Calculated properties

GGA-PBEsol run on tetragonal Cr2Co3Cu (P4/mmm) finished: volume = 11 Å³/atom
MACE-MPA-0+D3(BJ) (machine-learned potential) run on beta-zirconium nitride bromide finished: volume = 19 Å³/atom [experimental value: ZrNBr (Pmmn): volume 21.37 Å³/atom (diffraction)]